With PBEsol, we obtain for Ga5AlN6 (space group Cm) a calculated smallest direct gap of 2.053 eV.

Experimentally, unstrained Mo6PbS8 (R-3) has a volume of 18.63 Å³/atom (diffraction). With PBEsol, we obtain for Mo6PbS8 Chevrel phase (-1.5% biaxial strain in the (0001) plane) an atomic volume of 17.8 A^3/atom.

With PET-OMat-S (machine-learned potential), we obtain for SnGe3Se4 (space group Cc) (remark: doubtful: it includes the strain energy of another functional's geometry) a heat of formation of -0.27 eV atom⁻¹.

With PBE+U, we obtain for CoOsO4 (space group C2/m) an a-axis length of 9.443 Å, a lattice constant b of 5.731 Å, a unit-cell edge length c of 4.809 Å and an angle β between the conventional lattice vectors a and c of 94.10 deg.

With PBEsol, we obtain for ordered Hf0.4Zr0.6O2 (space group R-3m) (+1% biaxial strain in the (0001) plane) an atomic volume of 10.8 A^3/atom.

Measurements on WO3 (yellow, P21/c) find a formation enthalpy of -840 kJ/mol, or -2.18 eV/atom (298 K). Calculations on tetragonal tungsten trioxide (space group P4/ncc) with PBEsol yield a heat of formation of -2.20 eV atom⁻¹.

Calculations on CdMnSSe (space group R3m) with HSE06 (remark: not the ground state) yield a maximum spin magnetic moment on a single atom of 4.434 Bohr magnetons.

Measurements on AlN (P63mc) find a transverse speed of sound of 6.27 km/s (ceramic, hot pressed, 1% porosity). Measurements on AlN (wurtzite, P63mc) find a Debye temperature of 950 K (0 K, calorimetric). Calculations on aluminum nitride (space group Fm-3m) with PBEsol yield a transverse elastic wave velocity in the polycrystal of 7.524 km s⁻¹ and a Debye temperature Θ_D from the average sound velocity of 1218 K.

In the lab, unstrained InAs (F-43m) shows a volume of 27.79 Å³/atom (diffraction). Calculations on wurtzite indium arsenide (space group P6_3mc) (+1.2% biaxial strain in the (11-20) plane) with GFN1-xTB (tight binding) yield an atomic volume of 28.4 A^3/atom.

With r2SCAN, we obtain for K2NaCl3 (space group I4/mmm) (-3% biaxial strain in the (001) plane, other dimensions held) a harmonic mean of the directional hole effective masses of 1.820 m₀.

With GW (G₀W₀@PBEsol), we obtain for Ti2Pt2SiGe (space group P-4m2) (-2.4% uniaxial strain along [100]) a calculated band gap E_g of 1.13 eV.

Measurements on InSb (zincblende, F-43m) find a formation enthalpy of -30.5 kJ/mol, or -0.158 eV/atom (300 K). With PET-MAD-S 1.6 (machine-learned potential), we obtain for indium antimonide (space group P6_3/mmc) a heat of formation of 0.00 eV atom⁻¹.

Measurements on AgGaSSe (alloy, I-42d) find a band gap of 2.33 eV (nanostructure, UV-vis absorption edge extrapolation). With PBEsol0, we obtain for AgGaSSe (space group Cc) a calculated smallest direct gap of 2.340 eV.

With r2SCAN, we obtain for GeCO4 (space group C2) a calculated smallest direct gap of 4.665 eV.

Calculations on ScInAl2N4 (space group I-42m) with PBE yield an E − E(I-4 ordering) of 32.48 meV per atom.

Calculations on Fe2CoIn (space group P4/mmm) with revTPSS yield a total magnetic moment per atom of 1.64 μ_B/atom.